LaNiBN (P4/nmm): calculated and measured properties

Band gap. Experiment gives 0 eV (a metal, no gap). Calculations give 0.00 eV with vdW-DF2, 0.00 eV with HSEsol, 0.00 eV with PBEsol+DMFT, 0.00 eV with mBEEF, 0.00 eV with PBE, 0.00 eV with LDA, 0.00 eV with r2SCAN, 0.00 eV with WC, 0.00 eV with BLYP, 0.00 eV with PBEsol, 0.00 eV with HSE06, 0.00 eV with RPBE and 0.00 eV with r2SCAN+rVV10.

Volume. Measurements give 13.29 Å³/atom (diffraction). Calculations give 13.05 Å³/atom with CHGNet 0.3.0 (machine-learned potential), 13.1 Å³/atom with PBE, 13.07 Å³/atom with SevenNet-l3i5 (machine-learned potential), 12.36 Å³/atom with LDA, 12.88 Å³/atom with PET-MAD-S 1.6 (machine-learned potential), 13.8 Å³/atom with BLYP, 12.83 Å³/atom with PET-OMAD-S (machine-learned potential), 12.86 Å³/atom with r2SCAN+rVV10, 12.98 Å³/atom with r2SCAN, 12.64 Å³/atom with PBEsol, 13.19 Å³/atom with MACE-MPA-0 (machine-learned potential) and 13.05 Å³/atom with PET-OMat-S (machine-learned potential).

Lattice constant a. Measurements give 3.727 Å (tetragonal). Calculations give 3.698 Å with LDA, 3.746 Å with PBE, 3.705 Å with PBEsol and 3.739 Å with r2SCAN.